DD-RSH-CAM run on Cu2CdHfSe4 [I-42m, #121], ε_[001] = -0.5%, uniaxial finished: computed minimum direct energy gap = 2.457 eV
WC run on Rb2ZnHgF6 [Fm-3m] (remark: doubtful) finished: hole effective mass (harmonic mean over directions) = 0.939 m_e
r²SCAN+D3(BJ)-ATM run on C6H12N2O8 [P-1, #2], at a pressure of 6 GPa finished: atomic volume = 7 A^3/atom [expt.: C6H12N2O8 (P-1) at ambient pressure: volume 8.99 Å³/atom (120 K, diffraction)]
MACE-MPA-0 (machine-learned potential) run on TiZnGa [P63/mmc, #194] finished: bulk modulus = 114 GPa